Computed values

Calculations on Rb4NaAgLi2Te4 in I-42m with WC yield a calculated Eg^dir of 1.771 eV.
Calculations on ordered AgAlS1.5Te0.5 in C2, no. 5 with SCAN yield a calculated Eg^dir of 2.019 eV.
Calculations on Si2H7NS in Cc (+1.5% biaxial strain in the (001) plane, other dimensions held) with HSE06 yield a calculated Eg^dir of 4.077 eV.
Calculations on alpha-PbO in P4/nmm, no. 129 (-2% [110] uniaxial strain) with PBE0-1/3 yield a calculated Eg^dir of 4.404 eV. In experiments on unstrained PbO (P4/nmm), the smallest direct gap is 2.84 eV (300 K, optical absorption).
With HSE06, we obtain for Ga5BP4Sb2 in Pmm2, no. 25 a calculated Eg^dir of 0.519 eV.
With HSE06, we obtain for Mg3HgZnS5 in R3m (+1.5% biaxial strain in the (11-20) plane) a calculated Eg^dir of 2.139 eV, a strain-induced change in total energy of 3.134 meV per atom and a mean in-plane stress σ∥ (positive = tensile) of 1.528 GPa.
Calculations on Si6H16O4P2 in P-1, no. 2 with GAM yield a calculated Eg^dir of 3.780 eV.
Calculations on RbNCO in R3m, no. 160 with DD-RSH-CAM yield a calculated Eg^dir of 9.092 eV.
Calculations on M-Nb2O5 (+2% [110] uniaxial strain) with HSE06 yield a calculated Eg^dir of 3.553 eV, a strain-induced change in total energy of 4.354 meV per atom and a uniaxial stress (tension positive) of 4.612 GPa. In experiments on unstrained Nb2O5 (orthorhombic, Pbam), the band gap is 3.5 eV.
Calculations on C12H14Cl4N4O2Pt in P-1, no. 2 (at a pressure of 6 GPa) with MN15 yield a calculated Eg^dir of 4.540 eV.
With SCAN+rVV10, we obtain for C12H12O4 in C2/m, no. 12 a calculated Eg^dir of 4.786 eV.
With PBE0, we obtain for GeI3 in R-3 (at 4 GPa) a calculated Eg^dir of 3.306 eV.
With HSE06, we obtain for In6AsSb5 in Pmm2, no. 25 a calculated Eg^dir of 0.169 eV.
Calculations on Ba2MgS2Br2 in I4/mmm (+1.2% biaxial strain in the (001) plane) with r2SCAN+D4 yield a calculated Eg^dir of 3.386 eV.
With evGW0@r2SCAN, we obtain for C2F6Se in P21/m, no. 11 (at a pressure of 3 GPa) a calculated Eg^dir of 6.532 eV.
With HSEsol, we obtain for SbAs5S3Se6 in Cm, no. 8 (-1.5% [100] uniaxial strain) a calculated Eg^dir of 0.802 eV.
With HSE06, we obtain for Ca3SeTe2 in P-3m1, no. 164 a calculated Eg^dir of 3.358 eV, an orientationally averaged effective hole mass (harmonic average) of 0.361 m₀, a shear modulus (VRH average) of 27.96 GPa, an E_Hill of 68.82 GPa, an elastic constant C11 of 77.37 GPa and an elastic constant C12 of 22.52 GPa.
With r²SCAN, we obtain for NaAuC2 in P4/mmm, no. 123 (+1% (001) biaxial strain) a calculated Eg^dir of 1.415 eV.
Calculations on wurtzite MgTe in P63mc (-4.5% uniaxial strain along [11-20]) with MS0 yield a calculated Eg^dir of 3.108 eV. When unstrained MgTe (β, wurtzite, P63mc) is measured, the band gap is 3.49 eV (direct).
Calculations on Cs3K2AuP2 in R-3m with HSE06 yield a calculated Eg^dir of 2.017 eV.
Calculations on In3AlP2Sb2 in Amm2 (+2% uniaxial strain along [100]) with PBE0 yield a calculated Eg^dir of 1.205 eV.
With HSE06+D3(BJ), we obtain for NSe2 in Im-3, no. 204 a calculated Eg^dir of 0.636 eV.
With MGGAC, we obtain for HfV3O6 in R-3, no. 148 (-2.4% (0001) biaxial strain) a calculated Eg^dir of 1.562 eV.
With AM05, we obtain for K5BiO5 in C2/m a calculated Eg^dir of 0.954 eV.
Calculations on cyclododecasulfur (S) (at a pressure of 1.5 GPa) with optB88-vdW yield a calculated Eg^dir of 2.082 eV.
With PBEsol+D3(BJ), we obtain for Ag2ZnGa2S5 in Cm (-0.5% biaxial strain in the (001) plane) a calculated Eg^dir of 0.495 eV.
With HSE06+D3(BJ), we obtain for C16H11IO in P1, no. 1 a calculated Eg^dir of 2.921 eV and an orientationally averaged effective hole mass (harmonic average) of 2.561 m₀.
Calculations on Ga2TaPO8 in Cmmm, no. 65 (at a pressure of 6 GPa) with HSE06 yield a calculated Eg^dir of 3.240 eV.
Calculations on C2H5N11O2 in P-1, no. 2 with MS1 yield a calculated Eg^dir of 2.383 eV.
Calculations on Ag2SnSe3 in Cmc21, no. 36 (-3% (001) biaxial strain) with HSE06 yield a calculated Eg^dir of 0.638 eV.
With vdW-DF-cx, we obtain for NbOBrI2 in C2/m, no. 12 (at a pressure of 2 GPa) a calculated Eg^dir of 0.820 eV.
With DD-r2SCANH, we obtain for MgLi2SnS4 in I-42m a calculated Eg^dir of 4.131 eV.